Compound; Space group; Case; Method; Remark; Result; measured
millerite (nickel sulphide); -; (0001)-plane biaxial strain: +1%; DFT-PBEsol; -; atomic volume 13 Å³/atom; unstrained NiS (R3m): volume 13.96 Å³/atom (diffraction)
Li2TaNbO6; R-3; -1% biaxial strain in the (10-10) plane; DFT-PBE; -; "cell parameter along the c axis 13.71 Å; crystal density 5.951 g/cm³; average nearest-neighbour interatomic distance 1.985 Å; shortest O–neighbor distance in the first coordination shell 1.983 Å; maximum distance from O to its first-shell neighbors 2.001 Å; strain perpendicular to the (10-10) plane 0.643 %"; -
SnWSeTe3; P3m1; -; DFT (LDA); -; N(E) within ~0.2 eV of E_F 0.380 states/eV per atom; -
tetragonal Li4CaSe2I2; #123; with the lattice vectors of Li4SrSe2I2; HSE06@PBE; -; theoretical electronic band gap 3.7 eV; -
monoclinic HfZrS2Se2; #8; +1.5% strain applied along the [001] axis; DFT-r2SCAN; -; theoretical electronic band gap 0.8 eV; -
L12 Fe3Pt; Pm-3m; -; DFT-r2SCAN; -; magnetic moment per atom 2.3 μB per atom; saturation moment per atom 2.15 μB
orthorhombic strontium zirconium oxide (SrZrO3); #62; (001)-plane biaxial strain: +1.5%; HSE06@PBE; -; theoretical electronic band gap 5.6 eV; -
rhombohedral CaMgOS; #160; at 7.5 GPa; PET-OMat-S (machine-learned potential); -; atomic volume 15 Å³/atom; -
rhombohedral BiFeO3; R3c; -; SCAN; -; max. atomic spin moment m_s 3.957 Bohr magnetons; ordered moment 3.9 μB (for Fe, give or take 0.2, including the spin that spreads onto neighbouring oxygen, at 5 K, by inelastic neutron scattering, on a single crystal)
Pb3C2Ge; I-4m2; -; PET-OMAD-S (machine-learned potential); without LO-TO splitting; highest phonon wavenumber at q = 0 (without LO–TO splitting) 469 1/cm; -
Pt3Fe; P4/mmm; +1.6% uniaxial strain along [100], other dimensions held; DFT (LDA); -; "N(E) within ~0.4 eV of E_F 1.037 states/eV per atom; max. atomic spin moment m_s 3.082 Bohr magnetons; uniaxial stress σ (positive in tension) 5.985 GPa"; unstrained Pt3Fe (Cu3Au type, Pm-3m): ordered moment 3.3 μB (for Fe, 0 K, saturation moment)
trigonal Zr2S3Te; #156; -; optB88-vdW; -; N(E) within ~0.2 eV of E_F 0.409 states/eV per atom; -
CaMgNH; C2; -; DFT-PBE; -; "orientationally averaged effective hole mass (harmonic average) 1.176 mₑ; energy per atom referenced to the I-4m2 atomic arrangement -79.87 meV per atom"; -
3C-carborundum; #216; [001] axis strained by +2.4%, remaining dimensions unchanged; DFT (LDA); -; orientationally averaged effective hole mass (harmonic average) 0.506 mₑ; unstrained SiC (3C, F-43m): hole mass 0.45 m_e
orthorhombic Na3SbAs2Br2; #42; -; PBEsol+D3(BJ); doubtful; N(E) within ~0.2 eV of E_F 0.374 states/eV per atom; -
cubic Y4Sb2Te3; #215; at 2 GPa; DFT-r2SCAN; -; atomic volume 38 Å³/atom; -